First-principles data

| Formula | Space group | System | observed | Theory | Result |
|---|---|---|---|---|---|
| Nb2S2TeSe | R3m | m/n superlattice, m = 2, n = 2 | - | PBE+D3(BJ) | ρ 6.083 g/cm^3; average nearest-neighbor distance 2.538 angstrom; a-axis length 3.423 angstrom; length of lattice vector c 73.70 angstrom; mean nearest-neighbour (NN) distance of selenium for a coordination number of 3 2.615 angstrom; mean nearest-neighbour (NN) distance of tellurium for a coordination number of 3 2.793 angstrom |
| cubic Laves phase HfCo2 | - | - | a = 6.896 Å (C15, 298 K) | DFT-PBE | ρ 12.08 g/cm^3; average nearest-neighbor distance 2.573 angstrom; a-axis length 6.882 angstrom; mean nearest-neighbour (NN) distance of cobalt for a coordination number of 6 2.433 angstrom |
| PdPtGeSi | Pc | m/n superlattice, m = 2, n = 2 | - | DFT-r2SCAN | ρ 10.67 g/cm^3; average nearest-neighbor distance 2.447 angstrom; a-axis length 7.233 angstrom; cell length b 6.120 angstrom; length of lattice vector c 5.656 angstrom; conventional-cell β 90.10 degrees |
| Al3Ga3P4As2 | Cm | m/n superlattice, m = 1, n = 1 | - | DFT-PBEsol | ρ 3.699 g/cm^3; average nearest-neighbor distance 2.374 angstrom; a-axis length 20.24 angstrom; cell length b 3.900 angstrom; length of lattice vector c 6.411 angstrom; conventional-cell β 90.00 degrees |
| Ti2HfSiS8 | Pmmm | m/n superlattice, m = 1, n = 1 | - | DFT-PBEsol | ρ 3.999 g/cm^3; average nearest-neighbor distance 2.354 angstrom; a-axis length 3.412 angstrom; cell length b 8.245 angstrom; length of lattice vector c 8.247 angstrom; mean nearest-neighbour (NN) distance of hafnium for a coordination number of 6 2.458 angstrom |
| Ta2HfNbV2C4 | Pc | m/n superlattice, m = 2, n = 2 | - | DFT-r2SCAN | ρ 10.64 g/cm^3; average nearest-neighbor distance 2.141 angstrom; a-axis length 7.499 angstrom; cell length b 6.227 angstrom; length of lattice vector c 5.391 angstrom; conventional-cell β 103.8 degrees |
| rubidium silver yttrium fluoride (RbAgY2F8) | P2/m | m/n superlattice, m = 1, n = 1 | - | DFT-PBEsol | ρ 4.660 g/cm^3; average nearest-neighbor distance 2.274 angstrom; a-axis length 6.836 angstrom; cell length b 3.949 angstrom; length of lattice vector c 7.300 angstrom; conventional-cell β 109.0 degrees |
| Au | - | - | density = 19.32 g/cm³ (ccp, 293 K), a = 4.08 Å (fcc) | DFT-PBE | ρ 18.21 g/cm^3; average nearest-neighbor distance 2.939 angstrom; a-axis length 4.157 angstrom; mean nearest-neighbour (NN) distance of gold for a coordination number of 12 2.939 angstrom |